At the r2SCAN level, PtGeSi [No. 44] shows a ΔH$_{f}$ of 0.1 eV/atom.
According to PBE0, LiO (lithium peroxide) [No. 12] has a theoretical VBM–CBM gap of 5.6 eV. Experiment gives LiO (P63/mmc) an optical gap of 3.0 eV (powder, 295 K, UV/Vis diffuse reflectance).
According to M06, Ga$_{5}$PAs$_{2}$Sb$_{2}$ [No. 44] has a theoretical VBM–CBM gap of 1.3 eV.
According to HSE06, BaRhGa [No. 129] has a theoretical VBM–CBM gap of 0.0 eV.
According to PBEsol, scheelite-type strontium molybdate [No. 88] (+1.5% isotropic strain within the (001) plane) has a static dielectric constant ε$_{0}$ of 10. In experiments on unstrained SrMoO4 (I41/a), the static permittivity is 9.49 (ceramic, microwave frequency).
According to PBEsol, CuInSn$_{2}$O$_{6}$ [No. 146] has a modulus of rigidity (Hill average) of 50.96 GPa, an E$_{VRH}$ of 135.3 GPa, a C$_{11}$ of 265.9 GPa, a C$_{12}$ of 136.1 GPa, a C$_{13}$ of 82.05 GPa and a C$_{33}$ of 138.4 GPa.
According to MACE-MPA-0 (machine-learned potential), B19 MoIr [No. 51] (uniaxial strain ε = -3% along [001]) has a mean atomic volume of 15 Å³ per atom. In the lab, unstrained MoIr (Pmma) shows a volume of 14.64 Å³/atom (diffraction).
At the r2SCAN level, zinc-blende GaN [F-43m] shows a mean κ$_{lat}$ (T = 300 K) of 223.4 W/mK and a Tr(κ$_{L}$)/3 at 300 K with zero isotopic mass variance of 322.3 W/mK. As measured, GaN (wurtzite, P63mc) has a thermal conductivity of 2.3 W/(cm K).